1T-PtS2 / rVV10 / atomic volume 19 Å3/atom [experiment: volume 18.26 Å³/atom (diffraction)]
tetragonal GaAl4N2P3 [I-4m2, no. 119] / rSCAN (remark: doubtful: the gap is so narrow that the bands may be inverted) / CBM effective mass 0.14 m0
monoclinic BaAs2Bi [C2/m, no. 12] / DFT-r2SCAN / Θ_D (elastic) 164.8 K
monoclinic Mg8SeSTe6 [Pm, no. 6] / PET-MAD-S 1.6 (machine-learned potential) / atomic volume 31 Å3/atom
tetragonal In2GaSb3 [I-4m2, no. 119] / DFT-PBEsol / incompressibility 45 GPa
orthorhombic MgHg3STe3 [Amm2, no. 38] / DFT-r2SCAN / crystallographic density D_x 6.638 g/cc / average nearest-neighbour interatomic distance 2.684 Å / a-axis lattice constant 4.533 Å / b lattice parameter 9.034 Å / c lattice constant 12.72 Å / average Hg-site bond length (4 nearest neighbors) 2.773 Å
tetragonal YCuRh2C [P4/mmm, no. 123] / r2SCAN+D3(BJ)-ATM / near-Fermi-level density of states (DOS, window half-width ≈ 0.2 eV) 0.617 states/eV per atom
TlInZnSiTe4 [I222], +1.5% uniaxial strain along [100] / SevenNet-l3i5 (machine-learned potential) / strain energy 1.054 meV/atom / stress along the uniaxial loading direction (positive for tension) 0.706 GPa
rhombohedral CdTiO3 [R3c, no. 161] / evGW0@r2SCAN / calculated band gap E_g 4.2 eV [experiment: CdTiO3 (Pnma): band gap 2.8 eV (powder, diffuse reflectance)]
cubic HfZn3 [Pm-3m, no. 221] / DFT-r2SCAN / atomic volume 16 Å3/atom
rhombohedral CaMgAsI [R-3m, no. 166] / rVV10 / incompressibility 28 GPa
cubic BaNbO3 / DFT-HSE06 / near-Fermi-level density of states (DOS, window half-width ≈ 0.4 eV) 0.213 states/eV per atom
cubic ScTiAl4 [F-43m, no. 216] / DFT-PBEsol / atomic volume 17 Å3/atom
CaSc2O4 [Fd-3m] / MS1 / calculated band gap E_g 4.4 eV
hcp Au [P63/mmc], -0.5% uniaxial strain along [11-20] / DFT (LDA) (remark: doubtful: the k-mesh, or the interpolation on it, may be too coarse) / strain energy 0.169 meV/atom / stress along the uniaxial loading direction (positive for tension) -0.680 GPa
orthorhombic TaNb2Pt3Al6 [Cmmm, no. 65] / PET-OMat-S (machine-learned potential) / atomic volume 16 Å3/atom
rhombohedral Pb3CdS2Se2 [R3m, no. 160], shear strain of +3.6% between the [11-20] and [1-100] directions / DFT-HSE06 / lowest zone-centre optic mode frequency (negative when imaginary) 29.58 1/cm
InAl6P6As [R3m], on the lattice of GaAl6P6As / DFT-HSE06 / calculated band gap E_g 1.7 eV
cubic Zn2SiO4 [Fd-3m, no. 227] / DFT-r2SCAN / lowest zone-centre optic mode frequency (negative when imaginary) 99.10 1/cm
monoclinic In4NSb2As [Cm, no. 8] / DFT-HSE06 / near-Fermi-level density of states (DOS, window half-width ≈ 0.4 eV) 0.086 states/eV per atom
orthorhombic V4FeMo3 [Fmmm, no. 69] / DFT-HSE06 / atomic volume 13 Å3/atom
Cd7Se5Te2 [R3m] / Stillinger-Weber (force field) / lowest zone-centre optic mode frequency (negative when imaginary) 26.22 1/cm
Ni3Al [I4/mmm] / PET-OMat-S (machine-learned potential) / ΔE_f -0.4 eV/atom [experiment: Ni3Al (α', Pm-3m): formation enthalpy -150.8 kJ/mol]
orthorhombic CaLaAuCu [Amm2, no. 38], cell parameters taken from CaLaPdCu / DFT-r2SCAN / near-Fermi-level density of states (DOS, window half-width ≈ 0.2 eV) 0.700 states/eV per atom / ⟨v_F⟩ 3.732 10⁵ m/s
monoclinic BaAg2TiF8 [P2/m, no. 10], biaxially strained by -1.5% in the (100) plane / DFT-HSE06 / calculated band gap E_g 3.6 eV
monoclinic Hf2PtSe4Te2 [Cm, no. 8] / rVV10 / calculated band gap E_g 0.2 eV
monoclinic Rh3Cu6In2Sn [C2/m, no. 12] / DFT-PBEsol / atomic volume 14 Å3/atom
tetragonal Mg2Zn2SeTe3 [P-4m2, no. 115] / MACE-MPA-0 (machine-learned potential) / incompressibility 42 GPa
AgPd [P3m1] / DFT-PBEsol / 300 K lattice-scattering resistivity in the basal plane 5.228 μΩ-cm / ρ_c (phonon-limited, 300 K) 6.362 μΩ-cm / electron-phonon coupling parameter 0.164 / electron mean free path λ (300 K) 20.70 nm
tetragonal BaPtZn2Sn [I4mm, no. 107] / DFT-r2SCAN / calculated band gap E_g 0.0 eV
anatase TiO2 [I41/amd, no. 141], biaxially strained by +1.6% in the (001) plane / DFT-HSE06 / calculated direct band gap 3.812 eV [experiment: unstrained TiO2 (anatase, I41/amd): smallest direct gap 3.98 eV (experiment quoted from earlier work)]
cubic SiCl4 [I-43m, no. 217] / rev-vdW-DF2 (remark: without LO-TO splitting) / highest Γ-point phonon frequency 569 1/cm